InI, 2D form; DFT (r2SCAN); E_vac − E_CBM: 2.51 eV
monoclinic Rb2Mg8YLuSb8 in C2/m, -1% (001) biaxial strain; r2SCAN0; calculated direct band gap: 1.913 eV
MgBi in P-6m2, +2% biaxial strain in the (0001) plane; DFT-LDA; softest optical mode frequency at q = 0 (negative if unstable): 127.8 cm-1
hexagonal Zr4ZnGeC2 in P-6m2, uniaxially strained by -2.4% along [11-20]; DFT (PBE); c-axis lattice parameter: 14.18 Å; mass density: 6.531 g/cm^3; mean nearest-neighbour distance: 2.451 Å; shortest C–X distance (X in the first shell): 2.279 Å; longest center-to-vertex distance in the C coordination polyhedron: 2.320 Å; mean strain normal to the load axis: 0.665 %
SnAs2Se4, sheet; hybrid DFT (HSE06) (remark: doubtful: the step to a band edge, which was taken from another method's bands, may not hold here); E_vac − E_CBM: 4.66 eV
tetragonal Mn3Fe3GaGe in P4mm, +1.5% (001) biaxial strain; DFT (PBE); out-of-plane strain normal to (001): -2.146 %
orthorhombic Mg7PbSe6Te2 in Amm2, uniaxially strained by +2.4% along [001]; DFT (PBEsol); CBM effective mass: 0.58 m_0
fcc Pd; DFT (PBEsol); atomic volume: 14.5 Å3/atom [expt.: volume 14.75 Å³/atom (diffraction)]
trigonal Zn3S2Se in P3m1, pressurized to 4 GPa; TASK; calculated direct band gap: 3.235 eV
tetragonal TmMn4C4 in P42/nmc; DFT (PBE); formation energy per atom: 0.07 eV/atom
Cd3HgTe4 in Pm, +1.5% uniaxial strain along [010]; DFT (PBE); longest center-to-vertex distance in the Cd coordination polyhedron: 2.869 Å; mean strain normal to the load axis: -0.493 %
fluorite CdF2; GW (G₀W₀@LDA); calculated electronic band gap: 5.61 eV [expt.: band gap 8.0 eV (approximate value)]
rhombohedral Li2MgSi2O6 in R-3, pressurized to 12 GPa; rigid-ion Morse (force field); atomic volume: 8.5 Å3/atom
NiCl2, 2D form, under an in-plane biaxial strain of +2.4%; PBE+U; max. atomic spin moment m_s: 1.711 μ_B; E(ε) − E(0): 7.660 meV atom⁻¹; mean in-plane 2D stress (positive = tensile): 1.345 N/m
BaPd2PAs in P4/mmm; DFT (PBEsol); calculated electronic band gap: 0.00 eV
rhombohedral InAlO3 in R32, uniaxially strained by +0.75% along [1-100]; DFT (PBEsol); atomic volume: 10.6 Å3/atom